According to r2SCAN, a gold-for-copper substitution (4-fold site) in orthorhombic La2PdCu3As4 (C222, no. 21) (site fraction 1/9) has a lattice parameter c of 9.838 Å, an average distance from the impurity site to the 4 nearest atoms of 2.698 Å and a change in cell volume per atom of 1.231 %.
According to HSE06, a rhodium-for-hafnium substitution in t-HfO2 (site fraction 1/8) has a lattice parameter c of 5.205 Å, an average distance from the impurity site to the 4 nearest atoms of 1.975 Å and a change in cell volume per atom of 0.841 %.
At the r2SCAN+D3(BJ) level, a bismuth-for-titanium substitution in rhombohedral TiSe2O6 (R3, no. 146) (site fraction 1/4) (remark: doubtful) shows a lattice parameter c of 18.97 Å.
According to r2SCAN+rVV10, Pt substituting for Sn in 4H-SnS2 (P63mc) (1 in 8) (remark: doubtful) has a lattice parameter c of 11.82 Å.
According to r2SCAN, brannerite-type ZnV2O6 (remark: doubtful) has a lattice parameter c of 6.574 Å. Experiment gives ZnV2O6 (C2/m) a = 9.265, b = 3.524, c = 6.589 Å (monoclinic ambient phase, 300 K, powder XRD, on the paper's own axes).
At the r2SCAN level, a lead-for-tungsten substitution in tetragonal W2B (I4/mcm, no. 140) (25% Pb doping) shows a lattice parameter c of 4.743 Å, an average distance from the impurity site to the 15 nearest atoms of 2.884 Å and a change in cell volume per atom of 10.19 %.
At the r2SCAN level, orthorhombic Ca2RhNi3Sb4 (C222, no. 21) shows a lattice parameter c of 10.13 Å.
At the r2SCAN level, an indium-for-gallium substitution in tetragonal CuGa4Al (I4/mcm, no. 140) (12.5% In doping) (remark: doubtful: two programs disagree under PBEsol) shows a lattice parameter c of 10.20 Å and a change in cell volume per atom of 4.157 %.